LiZnBO3 [P-1] by r²SCAN shifted to the HSE06 gap -> n (λ = 589 nm, E at 41° to c) 1.64, refractive index at 589 nm for light polarized at 28° to a 1.70, 589 nm refractive index along an indicatrix axis inclined at 48° to b 1.71
TlAlPo2 [I4/mcm] by r²SCAN+rVV10 shifted to the HSE06 gap -> no(589 nm) 4.18, n (E ∥ c, λ = 589 nm) 4.64
kesterite-type Cu2ZnGeS4 by r²SCAN shifted to the HSE06 gap -> no(589 nm) 3.11, n (E ∥ c, λ = 589 nm) 3.04; vs measured: refractive index 2.65 (at 886 nm, variable-angle spectroscopic ellipsometry)
Ni2FeAsO6 [R3] by r²SCAN+U shifted to the HSE06 gap -> no(589 nm) 2.28, n (E ∥ c, λ = 589 nm) 2.25
CdRhTeO6 [P-31c] by r²SCAN shifted to the HSE06 gap -> no(589 nm) 2.12, n (E ∥ c, λ = 589 nm) 1.43
BiAlBr6 [P-1] by r²SCAN+rVV10 shifted to the HSE06 gap -> n (λ = 589 nm, E at 41° to c) 2.11, 589 nm refractive index along an indicatrix axis inclined at 48° to b 2.14, refractive index at 589 nm for light polarized at 33° to a 2.16
Li2CaPuCl8 [P-1] by r²SCAN+rVV10 shifted to the HSE06 gap -> 589 nm refractive index along an indicatrix axis inclined at 43° to b 1.74, n (λ = 589 nm, E at 35° to c) 1.80, refractive index at 589 nm for light polarized at 38° to a 1.84
Cs2PdCl2F4 [I4/mmm] by r²SCAN shifted to the HSE06 gap -> no(589 nm) 1.73, n (E ∥ c, λ = 589 nm) 2.13
triclinic KGdMo2O8 by r²SCAN shifted to the HSE06 gap -> 589 nm refractive index along an indicatrix axis inclined at 25° to b 2.04, refractive index at 589 nm for light polarized at 53° to a 2.07, refractive index at 589 nm for light polarized at 38° to a 2.09
Cs3CeY2Se6 [C2/m] by r²SCAN+rVV10 shifted to the HSE06 gap -> refractive index n for 589 nm light polarised normal to (001) 2.09, real part of the refractive index for E ∥ b at 589 nm 2.15, refractive index along the a axis at 589 nm 2.15
K5LiGe2O7 [P21/c] by r²SCAN shifted to the HSE06 gap -> refractive index at 589 nm for light polarized at 52° to a 1.63, real part of the refractive index for E ∥ b at 589 nm 1.64, n (λ = 589 nm, E at 33° to c) 1.65
BaSr3Ge2 [Pmc21] by r²SCAN shifted to the HSE06 gap -> refractive index along the a axis at 589 nm 4.09, real part of the refractive index for E ∥ b at 589 nm 4.42, n (E ∥ c, λ = 589 nm) 3.87
NaLi2CuF6 [R3] by r²SCAN shifted to the HSE06 gap -> no(589 nm) 1.57, n (E ∥ c, λ = 589 nm) 1.56
CH3OSCl [P21/c] by r²SCAN+rVV10 shifted to the HSE06 gap -> refractive index n for 589 nm light polarised normal to (001) 1.71, real part of the refractive index for E ∥ b at 589 nm 1.75, refractive index along the a axis at 589 nm 2.06
PtBrCl3 [Cc] by r²SCAN+rVV10 shifted to the HSE06 gap -> index of refraction at 589 nm approximately perpendicular to the bc-plane 2.75, real part of the refractive index for E ∥ b at 589 nm 2.85, n (λ = 589 nm, E at 3° to c) 3.04
La2MgNbO6 [P21/c] by r²SCAN shifted to the HSE06 gap -> n (λ = 589 nm, E at 7° to c) 1.56, real part of the refractive index for E ∥ b at 589 nm 1.88, index of refraction at 589 nm approximately perpendicular to the bc-plane 1.76
Rb3Mg2SnCl9 [P-3m1] by r²SCAN+rVV10 shifted to the HSE06 gap -> no(589 nm) 1.82, n (E ∥ c, λ = 589 nm) 1.83
C12H13NO3 [P21] by r²SCAN+rVV10 shifted to the HSE06 gap -> real part of the refractive index for E ∥ b at 589 nm 1.63, refractive index at 589 nm for light polarized at 36° to a 1.71, n (λ = 589 nm, E at 32° to c) 1.85
NdO(NO3) [Pcca] by r²SCAN+rVV10 shifted to the HSE06 gap -> refractive index along the a axis at 589 nm 1.86, real part of the refractive index for E ∥ b at 589 nm 2.00, n (E ∥ c, λ = 589 nm) 1.86
GdLuCu2O2Te2 [P4mm] by r²SCAN shifted to the HSE06 gap -> no(589 nm) 3.20, n (E ∥ c, λ = 589 nm) 3.11
Na2LaNdSe4 [P2/m] by r²SCAN+rVV10 shifted to the HSE06 gap -> refractive index along a* (λ = 589 nm) 2.44, n (E ∥ c, λ = 589 nm) 2.61, real part of the refractive index for E ∥ b at 589 nm 2.61
CsIF4 [I4/mcm] by r²SCAN shifted to the HSE06 gap -> no(589 nm) 1.55, n (E ∥ c, λ = 589 nm) 1.67
RbAuSe2S [C2/c] by r²SCAN+rVV10 shifted to the HSE06 gap -> real part of the refractive index for E ∥ b at 589 nm 2.67, n (λ = 589 nm, E at 26° to c) 2.67, refractive index at 589 nm for light polarized at 43° to a 3.40
NpBr3 [P63/m] by r²SCAN+rVV10 shifted to the HSE06 gap -> no(589 nm) 2.06, n (E ∥ c, λ = 589 nm) 2.12
Mn2FeF6 [P42/mnm] by r²SCAN+U shifted to the HSE06 gap -> no(589 nm) 1.53, n (E ∥ c, λ = 589 nm) 1.55
MgV2O2(BO3) [Pbam] by r²SCAN+U shifted to the HSE06 gap -> refractive index along the a axis at 589 nm 3.56, real part of the refractive index for E ∥ b at 589 nm 3.30, n (E ∥ c, λ = 589 nm) 1.97
TaO2 [I41/a] by r²SCAN shifted to the HSE06 gap -> no(589 nm) 2.31, n (E ∥ c, λ = 589 nm) 3.08
USbS4 [P2/m] by r²SCAN+rVV10 shifted to the HSE06 gap -> refractive index along the a axis at 589 nm 2.73, real part of the refractive index for E ∥ b at 589 nm 3.49, n (E ∥ c, λ = 589 nm) 3.75
C5H9NO2PbS [P21] by r²SCAN shifted to the HSE06 gap+SOC -> index of refraction at 589 nm approximately perpendicular to the bc-plane 1.92, n (λ = 589 nm, E at 8° to c) 2.05, real part of the refractive index for E ∥ b at 589 nm 2.09
KSc(C2O4)2·2H2O [P6222] by r²SCAN+rVV10 shifted to the HSE06 gap -> no(589 nm) 1.57, n (E ∥ c, λ = 589 nm) 1.55
KCu4MgV3O13 [P21/m] by r²SCAN shifted to the HSE06 gap -> n (λ = 589 nm, E at 27° to c) 2.10, 589 nm refractive index along an indicatrix axis inclined at 27° to b 2.14, index of refraction at 589 nm approximately perpendicular to the bc-plane 2.23
Na6CuF12 [R-3] by r²SCAN shifted to the HSE06 gap -> no(589 nm) 1.55, n (E ∥ c, λ = 589 nm) 1.53